HSE06+D3 predicts that hexagonal CdSe has a modulus of elasticity in shear (isotropic) of 14.8 GPa, an aggregate Young's modulus of 40.9 GPa, a Poisson coefficient ν in the isotropic approximation of 0.379, a C11 of 77.2 GPa, a C12 of 49.2 GPa and a C13 of 41.8 GPa. Measurements on it find a shear modulus of 15.3 GPa, a Young's modulus of 41 GPa (polycrystal, 298 K), a Poisson's ratio of 0.37, a C11 of 74.9 GPa (single crystal, 298 K), a C12 of 45.2 GPa (hexagonal, single crystal, constant electric field) and a C13 of 39.26 GPa (single crystal, 300 K).
HSEsol gives huebnerite MnWO4 a modulus of elasticity in shear (isotropic) of 56.8 GPa, an aggregate Young's modulus of 151 GPa, a Poisson coefficient ν in the isotropic approximation of 0.329, a C11 of 218 GPa, a C12 of 103 GPa and a C13 of 117 GPa.
vdW-DF3-opt2 predicts that Be3Mn4Si3O12S [No. 218] has a modulus of elasticity in shear (isotropic) of 42.3 GPa, an aggregate Young's modulus of 113 GPa, a Poisson coefficient ν in the isotropic approximation of 0.338, a C11 of 159 GPa, a C12 of 95.5 GPa and a C13 of 95.5 GPa.
BEEF-vdW gives MgO [Fm-3m] a modulus of elasticity in shear (isotropic) of 118 GPa, an aggregate Young's modulus of 279 GPa, a Poisson coefficient ν in the isotropic approximation of 0.185, a C11 of 264 GPa, a C12 of 89.9 GPa and a C13 of 89.9 GPa. In the lab, it shows a shear modulus of 129.4 GPa (periclase), a Young's modulus of 310 GPa (ceramic, typical value), a Poisson's ratio of 0.18 (rock salt, 293 K), a C11 of 297.08 GPa (single crystal, 298 K) and a C12 of 95.36 GPa (single crystal, 298 K).
PBE+D3 gives zinc-blende ZnTe a modulus of elasticity in shear (isotropic) of 23.0 GPa, an aggregate Young's modulus of 59.7 GPa, a Poisson coefficient ν in the isotropic approximation of 0.297, a C11 of 68.5 GPa, a C12 of 39.4 GPa and a C13 of 39.4 GPa. In the lab, it shows a shear modulus of 23.4 GPa, a Young's modulus of 61.3 GPa (bulk sample, nanoindentation), a Poisson's ratio of 0.3 (isotropic average of measured elastic constants), a C11 of 72.2 GPa (cubic) and a C12 of 40.8 GPa (zincblende, 298 K).
HSE predicts that YAlO3 [No. 62] has a modulus of elasticity in shear (isotropic) of 125 GPa, an aggregate Young's modulus of 314 GPa, a Poisson coefficient ν in the isotropic approximation of 0.251, a C11 of 321 GPa, a C12 of 140 GPa and a C13 of 131 GPa.
r²SCAN+D4 predicts that matlockite-type BaClF has a modulus of elasticity in shear (isotropic) of 21.3 GPa, an aggregate Young's modulus of 55.7 GPa, a Poisson coefficient ν in the isotropic approximation of 0.306, a C11 of 78.7 GPa, a C12 of 27.0 GPa and a C13 of 38.2 GPa. In the lab, it shows a C11 of 71.9 GPa (sound velocities), a C12 of 28.2 GPa (sound velocities) and a C13 of 31.9 GPa (sound velocities).
r²SCAN+D3 gives hcp Sc a modulus of elasticity in shear (isotropic) of 38.4 GPa, an aggregate Young's modulus of 94.5 GPa, a Poisson coefficient ν in the isotropic approximation of 0.232, a C11 of 112 GPa, a C12 of 45.0 GPa and a C13 of 21.5 GPa. When it is measured, the shear modulus is 29.1 GPa (hexagonal), the Young's modulus is 74.4 GPa (CRC handbook value), the Poisson's ratio is 0.279 (α), the C11 is 98.6 GPa (single crystal, 300 K), the C12 is 44.8 GPa (single crystal, 300 K) and the C13 is 29.4 GPa (hcp, single crystal, 298 K).
r²SCANh gives CsSCN [No. 62] a modulus of elasticity in shear (isotropic) of 4.98 GPa, an aggregate Young's modulus of 13.3 GPa, a Poisson coefficient ν in the isotropic approximation of 0.334, a C11 of 19.4 GPa, a C12 of 6.8 GPa and a C13 of 14.3 GPa.
revTPSS predicts that alpha-Al2O3 [No. 167] has a modulus of elasticity in shear (isotropic) of 155 GPa, an aggregate Young's modulus of 383 GPa, a Poisson coefficient ν in the isotropic approximation of 0.237, a C11 of 470 GPa, a C12 of 156 GPa and a C13 of 116 GPa. In experiments on it, the shear modulus is 163.1 GPa, the Young's modulus is 386 GPa (sapphire), the Poisson's ratio is 0.23, the C11 is 496 GPa (α, single crystal), the C12 is 162 GPa (corundum, 298 K) and the C13 is 114 GPa (sapphire, single crystal).
BLYP gives Pd [No. 225] a modulus of elasticity in shear (isotropic) of 30.3 GPa, an aggregate Young's modulus of 84.6 GPa, a Poisson coefficient ν in the isotropic approximation of 0.394, a C11 of 153 GPa, a C12 of 123 GPa and a C13 of 123 GPa. In experiments on it, the shear modulus is 43 GPa (polycrystal), the Young's modulus is 117 GPa (99.5% purity), the Poisson's ratio is 0.39 (296 K, annealed), the C11 is 234 GPa and the C12 is 176.1 GPa (fcc).
HSE gives AlTi4N3 [No. 194] a modulus of elasticity in shear (isotropic) of 169 GPa, an aggregate Young's modulus of 405 GPa, a Poisson coefficient ν in the isotropic approximation of 0.197, a C11 of 455 GPa, a C12 of 118 GPa and a C13 of 113 GPa. When AlTi4N3 (P63/mmc) is measured, the shear modulus is 127 GPa, the Young's modulus is 310 GPa (polycrystal, 295 K, ultrasonic pulse-echo) and the Poisson's ratio is 0.22 (polycrystal, 295 K, ultrasonic pulse-echo).
vdW-DF3-opt2 gives Ti2SnC MAX phase [No. 194] a modulus of elasticity in shear (isotropic) of 97.1 GPa, an aggregate Young's modulus of 238 GPa, a Poisson coefficient ν in the isotropic approximation of 0.224, a C11 of 271 GPa, a C12 of 85.8 GPa and a C13 of 76.6 GPa. In the lab, Ti2SnC (P63/mmc) shows a shear modulus of 83.9 GPa, a Young's modulus of 207.4 GPa and a Poisson's ratio of 0.24.
HSE06+D3 gives rock-salt AgCl a modulus of elasticity in shear (isotropic) of 9.55 GPa, an aggregate Young's modulus of 27.0 GPa, a Poisson coefficient ν in the isotropic approximation of 0.412, a C11 of 75.9 GPa, a C12 of 38.7 GPa and a C13 of 38.7 GPa. As measured, AgCl (Fm-3m) has a shear modulus of 8.1 GPa (rocksalt), a Young's modulus of 19.99 GPa (single crystal), a Poisson's ratio of 0.413 (rock salt, 300 K, Hill average of single-crystal constants, ultrasonic pulse), a C11 of 60.1 GPa (single crystal, 293 K, ultrasonic) and a C12 of 36.2 GPa (single crystal, 293 K, ultrasonic).
rVV10 predicts that h-HoMnO3 has a modulus of elasticity in shear (isotropic) of 71.7 GPa, an aggregate Young's modulus of 187 GPa, a Poisson coefficient ν in the isotropic approximation of 0.304, a C11 of 217 GPa, a C12 of 106 GPa and a C13 of 125 GPa.
vdW-DF3-opt2 predicts that CsCl-type TmCd [Pm-3m] has a modulus of elasticity in shear (isotropic) of 29.4 GPa, an aggregate Young's modulus of 76.9 GPa, a Poisson coefficient ν in the isotropic approximation of 0.308, a C11 of 85.5 GPa, a C12 of 57.5 GPa and a C13 of 57.5 GPa.